DFT results

Cd$_2$SeTe (100) surface [P4/nmm], d$_{slab}$ = 4.2 Å by WC → ionization potential (IP) 4.77 eV
Mo$_2$S$_3$Te [Cm], two-dimensional crystal, 2-layer stack by LDA → ionization potential (IP) 5.35 eV
LiI [P63mc], (10-10) surface, 11.9 Å film by PBE → ionization potential (IP) 6.57 eV [experimental value: LiI (Fm-3m): ionisation energy = 7.3 eV (photoemission threshold)]
Pb$_8$Se$_5$S$_3$, two-dimensional crystal by optB88-vdW → ionization potential (IP) 4.61 eV
anosovite-type Ta$_3$N$_5$ (001) surface, d$_{slab}$ = 15.5 Å by r2SCAN → ionization potential (IP) 4.95 eV [experimental value: Ta3N5 (orthorhombic, Cmcm): ionisation energy = 6.2 eV (nanostructure, UPS)]
SnBiSbTe4 [R3m], sheet, 2 layers by LDA → ionization potential (IP) 5.06 eV
InAlN$_2$ (010) surface [Pmc2$_1$], d$_{slab}$ = 17.3 Å by RPBE → ionization potential (IP) 4.98 eV
Ga$_2$SeS, two-dimensional crystal by LDA → ionization potential (IP) 5.71 eV
SnHfO3 [R-3], sheet, 2 layers by rev-vdW-DF2 → ionization potential (IP) 5.22 eV
zinc-blende SiGe [F-43m], (110) surface, 9.8 Å film, hydrogen-capped by HSE06@PBE → ionization potential (IP) 4.85 eV
orthorhombic tridymite (SiO2) [C2221], (110) surface, 13.2 Å film by LDA → ionization potential (IP) 6.81 eV [experimental value: SiO2 (amorphous): ionisation energy = 9.4 eV]
Sn$_2$SeS$_3$ [P$\bar{3}$m1], two-dimensional crystal, 3-layer stack by LDA → ionization potential (IP) 6.57 eV
InBr3 [C2/m], sheet, 2 layers by PBEsol+D3 → ionization potential (IP) 7.22 eV
Ga$_5$P$_3$As$_2$ (100) surface [I$\bar{4}$m2], d$_{slab}$ = 4.0 Å by PBE+D4 → ionization potential (IP) 5.35 eV
Ge4Te3Se, sheet by PBE → ionization potential (IP) 4.32 eV
CaSc2ZrO6 [P21/c], (010) surface, 5.1 Å film by PBE → ionization potential (IP) 5.16 eV
Sc$_2$AlN$_3$ (001) surface [C2/m], d$_{slab}$ = 11.8 Å by PBE → ionization potential (IP) 3.61 eV
Ba2Ge [Pnma], (010) surface, 5.5 Å film by PBE → ionization potential (IP) 0.22 eV
K$_6$Cl$_5$Br (110) surface [P2/m], d$_{slab}$ = 7.9 Å by PBE → ionization potential (IP) 5.30 eV
Zn2SeTe [P3m1], (11-20) surface, 8.4 Å film by PBE+D3(BJ) → ionization potential (IP) 5.53 eV
wurtzite AlSb (10$\bar{1}$0) surface, d$_{slab}$ = 15.0 Å by LAK → ionization potential (IP) 4.97 eV [experimental value: AlSb (phase not stated): ionisation energy = 5.22 eV (photothreshold)]
Ga6TeSe2S3, sheet by PBEsol (remark: doubtful) → ionization potential (IP) 6.04 eV
In2Al2BAs5 [Cm], (010) surface, 6.0 Å film by HSE06@PBE → ionization potential (IP) 5.43 eV
SnSiGe$_2$ (11$\bar{2}$0) surface [P3m1], 8.2 Å thick hydrogen-passivated film by WC → ionization potential (IP) 4.59 eV